First-principles data

crystal; space group; method; volume [Å³ per atom]; experiment
alpha-BP3N6; -; r2SCAN; 9.6; -
YMnRu; Imma, #74; r2SCAN; 18.1; -
Sc4MgRhGa2; R-3m, #166; r2SCAN; 19.0; -
Ca2LuWO6; C2/m; r2SCAN+U; 12.9; -
Sr2AgSb; Amm2, #38; r2SCAN+rVV10; 32.4; -
CaAu4Zn6; P-6m2, #187; r2SCAN; 17.8; -
NaSrScCl6; P-31c, #163; r2SCAN+rVV10; 26.8; -
aravaipaite (Pb3AlF9·H2O); P-1, #2; r2SCAN; 12.9; volume 13.00 Å³/atom (diffraction)